First-principles data

DFT (r2SCAN) gives Ba2MgF6 in Fm-3m an electronic part of the relative permittivity at the r²SCAN level of 2.41.

DFT (r2SCAN) predicts that β-dirhodium trioxide has a ΔEf of -0.89 eV atom⁻¹. Experimentally, Rh2O3 (phase not stated) has a formation enthalpy of -383 kJ/mol (298 K).

DFT (r2SCAN) predicts that Si2O3(OH)2·3H2O in #1 has a mean atomic volume of 11.3 Å^3/atom.

hybrid DFT (HSE06) predicts that CuNaS in #129 has a mean atomic volume of 16.9 Å^3/atom.

DFT (r2SCAN) predicts that BiF6Rb3 in #163 has a theoretical energy band gap of 5.40 eV.

r2SCAN+rVV10 gives KMgAlWO6 in P312 a calculated density of 4.35 g/cm^3 and a cohesive energy (E_coh) of 5.83 eV atom⁻¹.

DFT (r2SCAN) gives Mn3NaO12V4 in #204 a calculated density of 4.93 g/cm^3, a cohesive energy (E_coh) of 5.61 eV atom⁻¹ and a D(EF) of 0.29 per eV per atom.

r2SCAN+rVV10 predicts that pyrite-type CdS2 in Pa-3 has a mean atomic volume of 21.0 Å^3/atom.

r2SCAN+U gives α-manganese(IV) oxide a mean atomic volume of 11.3 Å^3/atom. Experimentally, it has a volume of 11.43 Å³/atom (diffraction).

r2SCANh gives copper silver sulfide in #63 a ΔEf of -0.22 eV atom⁻¹.

optB86b-vdW gives ordered W0.25Mo0.75SeI in #160 a calculated density of 7.42 g/cm^3 and a ΔE vs. competing phases of 26 meV atom⁻¹.

DFT (r2SCAN) predicts that CuLiLu2Te4 in #156 has a mean atomic volume of 28.8 Å^3/atom.

r2SCAN+rVV10 gives AuBiTe2 in #166 a calculated density of 9.77 g/cm^3, a ΔE vs. competing phases of 97 meV atom⁻¹, a cohesive energy (E_coh) of 2.93 eV atom⁻¹ and a D(EF) of 0.36 per eV per atom.

hybrid DFT (HSE06) predicts that InNaSe2 in #194 has a theoretical energy band gap of 1.76 eV.

DFT (r2SCAN) predicts that C2Co3Sc in #191 has a mean atomic volume of 9.5 Å^3/atom.

r2SCAN+rVV10 gives H2O5Si2 in #5 a theoretical minimum direct energy gap of 6.36 eV.

DFT (r2SCAN) gives Ba2V3RuAs4 in C2/m a calculated density of 6.30 g/cm^3, a ΔE vs. competing phases of 30 meV atom⁻¹, a cohesive energy (E_coh) of 4.42 eV atom⁻¹ and a D(EF) of 0.35 per eV per atom.

rev-vdW-DF2 gives Ba2Li2N3Y in #156 a net spin moment of 0.00 μB per atom.

DFT (r2SCAN) predicts that Ba2GdO6U in #225 has a calculated density of 7.45 g/cm^3, a ΔE vs. competing phases of 34 meV atom⁻¹ and a cohesive energy (E_coh) of 6.56 eV atom⁻¹.

DFT (r2SCAN) predicts that Ir2MnZr in #47 has a net spin moment of 0.00 μB per atom.

DFT (r2SCAN) gives MnRhSe3Tl in #186 a net spin moment of 0.00 μB per atom.

r2SCAN+U gives MnTeO3 in Pnma a calculated density of 5.85 g/cm^3 and a ΔE vs. competing phases of 38 meV atom⁻¹.

hybrid DFT (HSE06) gives Mg4CdZnN4 in Cmmm a theoretical minimum direct energy gap of 2.84 eV.

r2SCAN+rVV10 predicts that EuVO4 in I41/amd has a calculated density of 5.36 g/cm^3, a ΔE vs. competing phases of 5 meV atom⁻¹ and a cohesive energy (E_coh) of 6.15 eV atom⁻¹.

hybrid DFT (HSE06) gives thortveitite (scandium pyrosilicate) a ΔEf of -3.33 eV atom⁻¹.

DFT (r2SCAN) gives Rh3Sb2Sr in #191 a ΔEf of -0.63 eV atom⁻¹.

r2SCANh gives thorium oxide telluride in #129 a ΔEf of -2.96 eV atom⁻¹.

DFT (r2SCAN) gives TlLaF6 in P1 a calculated density of 7.39 g/cm^3 and a cohesive energy (E_coh) of 4.64 eV atom⁻¹.

r2SCAN+U+rVV10 gives BrFeO3Sr2 in #107 a theoretical energy band gap of 3.15 eV.

DFT (r2SCAN) predicts that Fe10N9 in P-4m2 has a largest atom-resolved magnetic moment of 3.14 Bohr magnetons, a volume magnetization μ0M of 0.00 T, a magnitude of the spin polarization at the Fermi level of 0.0 % and a magnetic energy difference ΔE = E_other − EFM (lowest-energy other order) of -524 meV per magnetic atom.

a fit to the RPA's screening (on r2SCAN's bands) gives cubic zinc thioindate a range-separation parameter of the model dielectric function of 1.28 Å⁻¹.

DFT (r2SCAN) predicts that iodide of Millon's base (Hg2IN) has a mean atomic volume of 28.6 Å^3/atom.